Cs2NaSbCl6 double perovskite (Fm-3m): theory against experiment

Lattice constant a
- calculated, r2SCAN: 10.76 Å
- calculated, PBEsol: 10.71 Å
- measured: 10.77 Å (cubic, powder X-ray diffraction)
- measured: 10.778 Å (X-ray powder diffraction)